DFT results

Measurements on AlPt (P213) find a formation enthalpy of -199.9 kJ/mol (quoted from the de Boer and Pretorius compilations). LAK gives B20 AlPt (P213) (remark: doubtful: it includes the strain energy of another functional's geometry) a ΔHf of -1.09 eV per atom. AM05 predicts that CuAu-ordered In0.5Ga0.5Sb (P-4m2) (+2% uniaxial strain along [110]) has a mean atomic volume of 32.5 A^3/atom. PBE gives cesium hexafluorobismuthate (R-3) (-0.5% biaxial strain in the (0001) plane) an ε⊥ (normal to the (0001) plane) of 0.234 %. PBE predicts that GdFePt (Imma) (+2.4% biaxial strain in the (001) plane) has a mean atomic volume of 18.3 A^3/atom. PBE predicts that sodium silicide (I4_1/acd) has a computed bandgap of 0.85 eV. revPBE predicts that ordered Ta0.5Nb0.5Sb (Imm2) (remark: doubtful: it includes the strain energy of another functional's geometry) has a ΔHf of -0.03 eV per atom. PBE gives ordered Mg0.5Zn0.5O (P3m1) (+0.8% uniaxial strain along [0001]) a cell parameter a of 3.292 Å, a lattice constant c of 5.249 Å, a density ρ of 4.101 g/cm³, a mean distance to the closest neighbouring atom of 1.997 Å, a distance from magnesium to the closest atom in its first coordination shell of 1.986 Å and a maximum first-shell Mg–neighbour separation r_max of 2.006 Å. PBEsol predicts that Ta3VS10 (Amm2) (remark: doubtful) has an electron effective mass m* of 2.11 m_e. MACE-MPA-0 (machine-learned potential) predicts that CoRuNi2Si4 (Pm) has a mean atomic volume of 12.5 A^3/atom. PBEsol gives a two-dimensional (2D) nanosheet of titanium diselenide a cell parameter a of 3.462 Å, a mean distance to the closest neighbouring atom of 2.534 Å and a thickness d from the bottommost to the topmost atom of 3.117 Å. PBEsol gives SnPbZrNbO6 (Imm2) (-1.5% uniaxial strain along [100]) a mean atomic volume of 13.8 A^3/atom. PBE gives Mg2Zr3O8 (P6_3mc) a cell parameter a of 6.400 Å, a lattice constant c of 9.432 Å, a density ρ of 4.470 g/cm³ and a mean distance to the closest neighbouring atom of 2.075 Å. PBEsol gives ordered In0.5Al0.5N (R3m) (remark: without LO-TO splitting) a highest Γ-point phonon frequency of 717 cm⁻¹. MACE-MPA-0 (machine-learned potential) gives Mg2HgIn2Si (Pm) a lowest zone-center optical phonon frequency (negative if imaginary) of 15.91 cm⁻¹. PBE gives Ca2AsF (P-3m1) a ΔHf of -1.84 eV per atom. Experimentally, unstrained CsSnCl3 (cubic perovskite, Pm-3m) has a band gap of 2.83 eV (powder, 300 K, UV-visible diffuse reflectance). PBE predicts that cesium tin chloride (Pm-3m) (on the lattice of CsGeCl3) has a computed bandgap of 0.00 eV. PBE+U predicts that Fe2Mn3O8 (Cmce) has a largest local magnetic moment (spin contribution) of 4.170 μB. PBEsol gives TaV2N3 (P-6m2) a mean atomic volume of 9.2 A^3/atom. Measurements on Pt3Te4 (R-3m) find a volume of 23.21 Å³/atom (diffraction). r²SCAN+rVV10 predicts that mitrofanovite Pt3Te4 (R-3m) has a mean atomic volume of 23.8 A^3/atom. In experiments on Bi2S3 (Pnma), the electron mass is 0.76 m_e (polycrystal, 3.4e+19 carriers per cm³, 295 K). LDA gives Bi2S3 (Pnma) (-2% uniaxial strain along [010]) an electron effective mass m* of 0.48 m_e. EAM (force field) gives CuAl3 (P-3m1) a polycrystalline shear modulus in the Voigt-Reuss-Hill approximation of 28.79 GPa, an isotropic Young's modulus in the Voigt–Reuss–Hill (VRH) scheme of 77.51 GPa, a stiffness matrix element C11 of 147.8 GPa, a stiffness matrix element C12 of 78.84 GPa, a stiffness matrix element C13 of 58.22 GPa and a stiffness matrix element C33 of 97.26 GPa. PBE predicts that WReS2Se2 (P-6m2) has a net magnetic moment μ of 0.04 Bohr magnetons per atom. LDA (VWN) gives KAgBr3 (R3c) a DOS within ~0.2 eV of EF of 0.331 states/eV per atom. SevenNet-l3i5 (machine-learned potential) gives WSiC2 (P3m1) (P3m1 order with 12% unlike pairs) a ΔHf of 0.12 eV per atom. PET-MAD-S 1.6 (machine-learned potential) gives CsScCl4 (P4_2/nmc) (-1% biaxial strain in the (001) plane) a strain energy of 0.476 meV/atom and an avg. in-plane stress (+ = tension) of -0.205 GPa. LDA gives Sb4Se3SI4 (Pm) (+2% uniaxial strain along [100]) (remark: doubtful: it includes the strain energy of another functional's geometry) a strain energy of 3.003 meV/atom. LDA predicts that Ni2Pd2Si3Ge (Pm) (remark: doubtful: it includes the strain energy of another functional's geometry) has a ΔHf of -0.48 eV per atom. Experiment gives unstrained ScPO4 (I41/amd) a volume of 10.50 Å³/atom (diffraction). PBEsol gives zircon-type scandium phosphate (-1% biaxial strain in the (001) plane) a mean atomic volume of 10.3 A^3/atom. LDA gives Na3PSe3 (P2_13) a ΔHf of -0.77 eV per atom. PET-OMat-S (machine-learned potential) predicts that spinel In2CdSe4 has a mean atomic volume of 27.7 A^3/atom. revTPSS predicts that YInN2 (R-3m) has a ΔE relative to the P-3m1 configuration of -11.26 meV/atom. mBJ gives yttrium niobate (Cmmm) an electron effective mass m* of 1.01 m_e.